First-principles data

compound  space group  system  experiment  functional  remark  result
cubic LiBr  F-43m, #216  Se$_\text{Br}$, 1 in 27  -  r2SCAN  -  a 5.851 Å; average distance from the impurity site to the 4 nearest atoms 2.581 Å; change in cell volume per atom 0.183 %
tetragonal AlGa$_3$Pt$_4$La$_2$  P-4m2, #115  Ba$_\text{La}$, 1 in 8  -  HSE06  -  D(E) averaged from about 0.4 eV below to about 0.4 eV above E$_F$ 0.577 states/eV per atom
monoclinic KAsF$_6$  C2/m, #12  -  KAsF6 (R-3): volume = 14.17 Å³/atom (291 K, diffraction)  r2SCAN  -  mean atomic volume 15.0 Å³ per atom
triclinic In$_2$PSb  P-1, #2  -  -  HSE06  -  D(E) averaged from about 0.4 eV below to about 0.4 eV above E$_F$ 0.251 states/eV per atom
monoclinic Tl$_2$CaI$_4$  C2/m, #12  (100)-oriented surface, 13.0 Å film  -  TM  doubtful: it includes the strain energy of another functional's geometry  surface energy per unit area 0.06 J m⁻²
Ag2GaBS4  I-4  (100) surface, 13.7 Å film  -  HSE06  -  theoretical lowest direct bandgap 2.377 eV
tetragonal CrB  -  (100)-oriented surface, 7.2 Å film  CrB (Cmcm): work function = 3.03 eV (298 K)  PBEsol  -  electron work function 4.63 eV
hexagonal Zn$_4$Rh$_2$GeSi  P-6m2, #187  (11-20)-oriented surface, 8.1 Å film  -  PET-OMat-S (machine-learned potential)  doubtful: the cells may differ in a second way, such as a distortion that only some of them made, so their differences needn't come from the stated change  surface energy per unit area 1.10 J m⁻²